{"compound": "antifluorite Be2C", "system": "(110) plane strained biaxially by +2.4%", "method": "PBEsol", "remark": "without LO-TO splitting", "highest-frequency Γ mode without LO–TO splitting [1/cm]": 696}
{"compound": "1T-HfSe2", "method": "PBE+rVV10L", "remark": "without LO-TO splitting", "highest-frequency Γ mode without LO–TO splitting [1/cm]": 215}
{"compound": "InGaAlAs3", "space_group": "Cm", "method": "SevenNet-0 (machine-learned potential)", "remark": "without LO-TO splitting", "highest-frequency Γ mode without LO–TO splitting [1/cm]": 302}
{"compound": "Ta2O5", "space_group": "Cmmm", "system": "under uniaxial strain of +2% in the [010] direction, other dimensions fixed", "method": "PBEsol", "remark": "without LO-TO splitting", "highest-frequency Γ mode without LO–TO splitting [1/cm]": 791}
{"compound": "delafossite AgInO2", "measured": "highest zone-centre phonon = 614 cm⁻¹ (3-layer polytype, powder, Raman)", "method": "PBE", "remark": "without LO-TO splitting", "highest-frequency Γ mode without LO–TO splitting [1/cm]": 570}
{"compound": "CaSrTi2O6", "space_group": "P4/mmm", "method": "PBEsol", "remark": "without LO-TO splitting", "highest-frequency Γ mode without LO–TO splitting [1/cm]": 823}
{"compound": "PbGeCSi", "space_group": "R3m", "method": "SevenNet-l3i5 (machine-learned potential)", "remark": "without LO-TO splitting", "highest-frequency Γ mode without LO–TO splitting [1/cm]": 783}
{"compound": "chalcopyrite CuGaSe2", "system": "pressurized to 6 GPa", "measured": "CuGaSe2 (chalcopyrite, I-42d) at ambient pressure: highest zone-centre phonon = 273 cm⁻¹ (single crystal, E mode, Raman)", "method": "PBEsol", "remark": "without LO-TO splitting", "highest-frequency Γ mode without LO–TO splitting [1/cm]": 279}
{"compound": "WMo3Si8", "space_group": "C2/m", "method": "SevenNet-l3i5 (machine-learned potential)", "remark": "without LO-TO splitting", "highest-frequency Γ mode without LO–TO splitting [1/cm]": 468}
{"compound": "Al2AsSb", "space_group": "R3m", "method": "PBEsol+D3(BJ)", "remark": "without LO-TO splitting", "highest-frequency Γ mode without LO–TO splitting [1/cm]": 372}
{"compound": "AgGa2S4", "space_group": "I4/mmm", "method": "PET-OMat-S (machine-learned potential)", "remark": "without LO-TO splitting", "highest-frequency Γ mode without LO–TO splitting [1/cm]": 402}
{"compound": "PbSb2Nb2O9", "space_group": "I4/mmm", "method": "MACE-MPA-0+D3(BJ) (machine-learned potential)", "remark": "without LO-TO splitting", "highest-frequency Γ mode without LO–TO splitting [1/cm]": 751}